Simulation summary

We ran r²SCAN on the Ag$_2$Ga$_2$TeS$_3$ (20$\bar{1}$) surface (C2) and found that its surface energy is 0.37 J/m2.
We ran r²SCAN on Ag$_2$ZnIn$_2$S$_5$ (Cm) and found that its volume is 23.5 Å³/atom.
When TaAu$_3$ (Pm$\bar{3}$m) is calculated with r²SCAN, the largest atomic moment is 1.08 μB, the magnetisation is 0.00 T, the size of the spin polarisation at Fermi level is 0.00 % and the lead of parallel spins over the best other order is -31 meV per magnetic atom.
When RaCaMgAs$_2$ (Cmc2$_1$) is calculated with r²SCAN+rVV10, the lattice thermal conductivity along a at 300 K by the Boltzmann equation in r2SCAN is 2.27 W/(m K), the lattice thermal conductivity along b at 300 K by the Boltzmann equation in r2SCAN is 1.56 W/(m K), the lattice thermal conductivity along c at 300 K by the Boltzmann equation in r2SCAN is 1.79 W/(m K), the free path beyond which half of the heat is carried at 300 K by the Boltzmann equation in r2SCAN is 41.9 nm, the mean lattice thermal conductivity with one isotope of each element at 300 K by the Boltzmann equation in r2SCAN is 1.89 W/(m K) and the share of the heat-carrying phonons' scattering that is by four-phonon collisions at 300 K by the Boltzmann equation in r2SCAN is 5.3 %.
We ran r²SCAN+rVV10 on KSn$_3$As$_3$ (Pnma) and found that its quadrupole splitting of ¹¹⁹Sn is 1.12 mm/s.
We ran r²SCAN on the (100) surface of Hf2IrGe (P21/m) and found that its work function is 4.20 eV.
We ran HSE on BaDy$_2$S$_4$ (Pnma) and found that its electronic permittivity is 5.30, its lowest optical vibration at Γ is 44 cm⁻¹ and its highest vibration at Γ, with the longitudinal shift is 331 cm⁻¹.
We ran HSE06 fit to orders, Monte Carlo on Cr$_2$SiO$_4$ (Fddd) (transition: Néel) and found that its Néel temperature by the fit to orders in HSE06 is 81 K.
When RuTaO$_4$ (C2/m) is calculated with r²SCAN, the bulk modulus is 226 GPa.
When V$_2$Se$_3$ (C2/m) is calculated with HSE, the calculated least direct gap is 0.35 eV.
When the TiW$_7$ (312) surface (P4/mmm) is calculated with r²SCAN, the surface energy is 3.66 J/m2.
When WFeB (Pnma) is calculated with r²SCAN+DMFT at 600 K with a fixed double counting, the daylight transmittance of a metal's 10 nm film by DMFT is 19 %, the paramagnet's gap in DMFT's optics is 0.0 eV, the weight of the conductivity under 0.5 eV by DMFT, as a share of the bands' is 78 %, the absorption coefficient at 5000 nm by DMFT is 31.3 per μm, the reflectance at 5000 nm by DMFT is 86 % and the solar absorptance of a flat surface by DMFT is 40.2 %.
When AuGa (Pnma) is calculated with r²SCAN, the density is 12.48 g/cm³, the energy above competing phases is -17 meV/atom, the cohesive energy is 3.33 eV/atom and the states at Fermi level is 0.25 per eV per atom.
We ran r²SCAN on Ba$_3$AlO$_5$ (Pnma) and found that its shear modulus is 32 GPa and its Young's modulus is 85 GPa.
When InSbF$_6$ (R$\bar{3}$) is calculated with r²SCAN+rVV10, the density is 4.75 g/cm³, the energy above competing phases is 255 meV/atom and the cohesive energy is 3.73 eV/atom.
When Hf$_4$Zr$_3$N$_8$ (C2/m) is calculated with r²SCAN, the spread of the superconducting gap over the Fermi surface in r2SCAN is 78 %, the coherence length without defects in r2SCAN is 256 nm, the London penetration depth without defects in r2SCAN is 41 nm, the product of λ and the phonons' mean square energy in r2SCAN is 997 meV² and the logarithmic mean energy of the phonons that couple in r2SCAN is 31.6 meV.
When GdMnGe$_2$O$_7$ (Cmme) is calculated with r²SCAN+U, the calculated band gap is 2.12 eV.
When LiBiO$_3$ (Pccn) is calculated with r²SCANh, of the electrons alone, at long wavelengths, the birefringence is 0.079 and the refractive index is 2.243.
We ran r²SCAN on orthoenstatite-type MgGeO$_3$ and found that its volume is 11.3 Å³/atom. In experiments on MgGeO3 (C2/c), the volume is 10.88 Å³/atom (293 K, diffraction).
We ran GGA-PBEsol on ScHfGe$_4$ (Amm2) (compare: mixture) and found that its volume in PBEsol is 17.54 Å³ per atom and its formation energy in PBEsol is -0.626 eV per atom.
When ZnAlPS (R3m) is calculated with HSE, the calculated least direct gap is 3.14 eV.
When ZrGe2O6 (P-31m) is calculated with r²SCAN+rVV10, the volume is 10.4 Å³/atom.
When Li$_2$MgSi (P$\bar{4}$3m) is calculated with Boltzmann equation in r²SCAN, the share of the lattice thermal conductivity that is tunnelling between modes at 300 K by the Boltzmann equation in r2SCAN is 21.95 %, the ratio of the best direction's lattice thermal conductivity to the worst's at 300 K by the Boltzmann equation in r2SCAN is 1.00, the lattice thermal conductivity in its worst direction at 300 K by the Boltzmann equation in r2SCAN is 3.50 W/(m K), the mean width of the phonons, as a share of their frequency, in r2SCAN at 300 K is 4.1 % and the mean lattice thermal conductivity at 300 K by the Boltzmann equation in r2SCAN is 3.50 W/(m K).
When CaPt2Ge2 (P4/nmm) is calculated with r²SCAN, the formation energy is -0.84 eV/atom.